First-principles data

According to HSE12, the (110) surface of cubic La2InGa [Fm-3m, cubic] (10.8 Å slab) has a computed band gap of 0.0 eV.
At the HISS level, the (110) surface of tetragonal Y3Ru2Au [P4/mmm, tetragonal] (4.8 Å slab) shows a computed band gap of 0.0 eV.
At the vdW-DF3-opt1 level, the (110) surface of V3PN [Cmcm] (11.7 Å film) shows a computed band gap of 0.0 eV. Experiment gives bulk V3PN (filled Re3B type, Cmcm) a band gap of 0 eV (a metal, no gap).
According to DFT-r2SCAN, the (010) surface of orthorhombic KNaPdS2 [Cmc21, orthorhombic] (5.5 Å slab) has a computed band gap of 1.2 eV.
According to DFT-HSE06, the (110) surface of tetragonal GaTaO4 [I41md, tetragonal] (11.6 Å slab) has a computed band gap of 4.4 eV. In experiments on bulk GaTaO4 (P2/c), the band gap is 4.61 eV (powder, diffuse reflectance).
According to HISS, rhombohedral Cr2TaNbC4 [R-3m, rhombohedral] has a computed band gap of 0.0 eV.
According to DFT-HSE06, the (10-10) surface of δ-Pd2Al3 [P-3m1, trigonal] (14.6 Å slab) has a computed band gap of 0.0 eV.
According to DFT-HSE06, monoclinic Ga2AlP3 [Cc, monoclinic] has a computed band gap of 2.3 eV.
At the HISS+SOC level, a film with its surfaces parallel to the (10-10) planes of Sr6RhSb2 (approximately 8 Å thick, indexed in the ordered unit cell, with Na on the outermost Sr sites) shows a computed band gap of 0.0 eV.
At the DFT-HSE06 level, tetragonal MgLa2SiO6 [I4/m, tetragonal] shows a computed band gap of 4.9 eV.
According to DFT (LDA), tetragonal Ag2Sn [I4/mmm, tetragonal] has a computed band gap of 0.0 eV.
According to DFT-PBEsol, the (10-10) surface of heterogenite-3R (HCoO2) (4.9 Å slab) has a computed band gap of 0.0 eV.
At the N12-SX level, tetragonal RbAgC2 [P4/mmm, tetragonal] shows a computed band gap of 3.5 eV.
At the DFT-PBEsol level, the (11-20) surface of hexagonal Zn2WMoN4 [P-6m2, hexagonal] (4.3 Å slab) shows a computed band gap of 0.0 eV.
At the DFT-PBEsol level, the (100) surface of tetragonal ErAgTe2 [P-421m, tetragonal] (3.5 Å slab) shows a computed band gap of 0.0 eV.
At the DFT-HSE06 level, the (11-20) surface of SrSnO3 [R-3c] (11.5 Å film) shows a computed band gap of 2.9 eV. In experiments on bulk SrSnO3 (Pnma), the band gap is 4.16 eV.
According to HISS+SOC, the (010) surface of monoclinic MgCdZnTe3 [Cm, monoclinic] (4.5 Å slab) has a computed band gap of 3.4 eV.
At the DFT-HSE06 level, trigonal BaSr5N3H3 [P31m, trigonal] shows a computed band gap of 2.7 eV.
At the DFT-HSE06 level, Sr3ZnTa2O9 [P-3m1] shows a computed band gap of 5.0 eV.
At the r2SCAN+rVV10 level, the (11-20) surface of rhombohedral Sc3C [R-3m, rhombohedral] (4.9 Å slab) shows a computed band gap of 0.0 eV.
According to WC+SOC, Ga2AlPAs2 [Imm2] has a computed band gap of 1.0 eV.
At the DFT-r2SCAN level, the (111) surface of L12 YPd3 [Pm-3m, cubic] (4.7 Å slab) shows a computed band gap of 0.0 eV. Measurements on bulk YPd3 (Pm-3m) find a band gap of 0 eV (a metal, no gap).
According to DFT-HSE06, the (100) surface of In2AlPAs2 [I-4m2] (4.2 Å film) has a computed band gap of 2.4 eV.
At the vdW-DF-cx level, an atomically thin sheet of monoclinic Pb5S2I6 [C2/m, monoclinic] (1 ML) shows a computed band gap of 2.3 eV. Experiment gives bulk Pb5S2I6 (C2/m) an optical gap of 2.0 eV (single crystal, 298 K, approximate value, reflectance).